Calculated properties

## BaMgO₇Te₂ [Ama2], under uniaxial strain of +3% in the [100] direction
PET-OMat-S (machine-learned potential) results
volume: 15 Å³/atom
experimental value: unstrained BaMgO7Te2 (Ama2): volume = 14.04 Å³/atom (296 K, diffraction)

## Al₂GaInSb₄ [R3m]
DFT-PBEsol results
elastic constant C44: 23.35 GPa

## Ga₂NP [P3m1]
optB88-vdW results
density of states within about 0.2 eV of the Fermi level: 0.084 states/eV per atom

## LuYAl2O6 [P4/mmm], at 8 GPa
MACE-MPA-0 (machine-learned potential) results
volume: 10 Å³/atom